- calcium titanium fluoride Ca₂TiF₆ (P-1): r2SCAN meta-GGA (remark: the magnetic order is undecided) net magnetic moment μ 0.04 μB/atom
- strontium platinum selenide SrPtSe₂ (P2₁/m): r2SCAN meta-GGA net magnetic moment μ 0.00 μB/atom
- lanthanum nickel manganese oxide La₂NiMnO₆ (C2): r²SCAN+U net magnetic moment μ 0.00 μB/atom [measured: La2NiMnO6 (P21/c): saturation moment per atom 0.439 μB (polycrystal, 5 K, magnetization up to 5 T)]
- Pd5Te (C2/m): GGA-PBEsol net magnetic moment μ 0.00 μB/atom
- ZnCO₃·5H₂O (P1): r²SCAN+rVV10 net magnetic moment μ 0.00 μB/atom
- intermetallic CrFeAl (P4/nmm): r2SCAN meta-GGA net magnetic moment μ 0.00 μB/atom
- B₂K₂O₆Tc (R-3m): r2SCAN meta-GGA net magnetic moment μ 0.00 μB/atom
- intermetallic Rh₃Sn (Pmmn): r2SCAN meta-GGA net magnetic moment μ 0.00 μB/atom
- lutetium tin oxide Lu₂SnO₄ (Immm): r²SCAN+rVV10 net magnetic moment μ 0.00 μB/atom
- NiCuAuSe (Cmcm): r²SCAN+rVV10 net magnetic moment μ 0.21 μB/atom
- vanadium selenide VSe₅ (C2): r²SCAN+rVV10 net magnetic moment μ 0.00 μB/atom
- Rh4Zn3Ge (Im-3m): r2SCAN meta-GGA net magnetic moment μ 0.00 μB/atom
- H₂O₃Si₂ (P321): r2SCAN meta-GGA net magnetic moment μ 0.00 μB/atom
- pyrochlore Gd₂O₇Zr₂: r2SCAN meta-GGA net magnetic moment μ 0.00 μB/atom
- AsBF₆ (P-1): r²SCAN+rVV10 net magnetic moment μ 0.00 μB/atom
- Be3(BO3)(CO3)(OH) (P1): HSE06 hybrid DFT net magnetic moment μ 0.00 μB/atom